Computed values

When HfTiSe2Te2 [P3m1] ((0001)-plane biaxial strain: -1%) is calculated with PBE+D3(BJ), the volume is 24.3 Å³/atom.
In the lab, Sr2Co2O5 (Ima2) shows a volume of 13.36 Å³/atom (diffraction). We ran r2SCAN on Sr2Co2O5 [P4/mmm] (non-spin-polarized) and found that its volume is 11.7 Å³/atom.
When Ga8Se5S3 [P3m1] (+0.5% biaxial strain in the (0001) plane) is calculated with r²SCAN+D3(BJ), the volume is 23.6 Å³/atom.
We ran PET-OMat-S (machine-learned potential) on GaAl4P5 [R3m] ((0001)-plane biaxial strain: +2%) and found that its volume is 21.5 Å³/atom.
When VTa2NbO8 [Cmmm] ((010)-plane biaxial strain: -2%) is calculated with PBEsol, the volume is 11.0 Å³/atom.
We ran LDA on TlScS2 [P63/mmc] (+2% biaxial strain in the (0001) plane) and found that its volume is 22.1 Å³/atom.
In the lab, ZnS (P63mc) shows a volume of 19.76 Å³/atom (10-layer polytype, diffraction). We ran PET-MAD-S 1.6 (machine-learned potential) on 10H-ZnS [P63mc] and found that its volume is 19.6 Å³/atom.
When HfZrSe4 [P-3m1] ((0001)-plane biaxial strain: +2%) is calculated with PBE+D3(BJ), the volume is 25.0 Å³/atom.
Experimentally, unstrained Ba4Sb2O (I4/mmm) has a volume of 33.55 Å³/atom (diffraction). We ran r2SCAN on anti-Ruddlesden-Popper Ba4Sb2O [I4/mmm] (+3% uniaxial strain parallel to [110]) and found that its volume is 37.1 Å³/atom.
When GeSi11 [P3m1] is calculated with SevenNet-l3i5 (machine-learned potential), the volume is 20.7 Å³/atom.
We ran PBEsol on Al3GaO6 [R3] and found that its volume is 8.8 Å³/atom.
When Sr6ZnV2O12 [C2/m] is calculated with PBE+U, the volume is 13.9 Å³/atom.
Experiment gives Pt3Ga (P4/mbm) a volume of 14.76 Å³/atom (diffraction). We ran LDA on L12 Pt3Ga [Pm-3m] and found that its volume is 14.4 Å³/atom.
When Zn5S2Se3 [I-4m2] is calculated with PBE, the volume is 22.1 Å³/atom.
We ran PBEsol on double perovskite Sr2ZnTeO6 [I4/m] and found that its volume is 12.5 Å³/atom.
When InAlO3 [R3m] (+0.8% uniaxial strain parallel to [0001]) is calculated with SevenNet-l3i5+D3(BJ) (machine-learned potential), the volume is 11.1 Å³/atom.
When Zr3S4 [Cmmm] ((100)-plane biaxial strain: +3%) is calculated with GFN1-xTB (tight binding), the volume is 22.3 Å³/atom.
In experiments on Se (P21/c), the volume is 29.25 Å³/atom (150 K, diffraction). When Se [Pm-3m] is calculated with LDA, the volume is 22.3 Å³/atom.
We ran PBE on Co3NiSi8 [R-3m] ((10-10)-plane biaxial strain: -2%) and found that its volume is 12.6 Å³/atom.
When HfZr3S8 [Cmmm] is calculated with PET-OMat-S (machine-learned potential) (remark: doubtful: it relaxed to a cell whose proportions differ from the given one's by over 8%), the volume is 20.4 Å³/atom.
We ran PET-MAD-S 1.6 (machine-learned potential) on Cu2ZnSnS3Se [P1] and found that its volume is 20.6 Å³/atom.
When KLaSn2O6 [P4/mmm] is calculated with PBEsol, the volume is 13.4 Å³/atom.
When W3MoO12 [Pmmm] (-1% uniaxial strain along [100]) is calculated with CHGNet 0.3.0 (machine-learned potential), the volume is 14.3 Å³/atom.
When In2NP [P4/mmm] is calculated with PBEsol, the volume is 16.7 Å³/atom.
As measured, unstrained ThGa2 (P6/mmm) has a volume of 22.17 Å³/atom (diffraction). We ran LDA on ThGa2 [P6/mmm] ((0001)-plane biaxial strain: -1.5%) and found that its volume is 20.8 Å³/atom.
Experiment gives LiAg2Al (Fm-3m) a volume of 15.74 Å³/atom (diffraction). We ran MACE-MPA-0 (machine-learned potential) on LiAg2Al [P4/mmm] and found that its volume is 16.1 Å³/atom.
When SnSiGe2 [P3m1] (+3% uniaxial strain parallel to [11-20]) is calculated with GFN1-xTB (tight binding), the volume is 25.9 Å³/atom.
We ran PET-OMat-S (machine-learned potential) on TiCuNiAl [P4mm] and found that its volume is 13.3 Å³/atom.
Experiment gives unstrained Li2CaGeO4 (I-42m) a volume of 10.89 Å³/atom (diffraction). When Li2CaGeO4 [I-42m] (-0.5% biaxial strain in the (001) plane) is calculated with rigid-ion Morse (force field), the volume is 11.0 Å³/atom.
When TiZrN2 [P-6m2] is calculated with PBEsol, the volume is 10.5 Å³/atom.
When AlScTa2O8 [P2] (+2% uniaxial strain parallel to [001]) is calculated with PBEsol, the volume is 10.9 Å³/atom.
In the lab, Ga2O3 (C2/m) shows a volume of 10.44 Å³/atom (273 K, diffraction). We ran PBEsol+D3(BJ) on CaIrO3-type Ga2O3 [Cmcm] and found that its volume is 9.2 Å³/atom.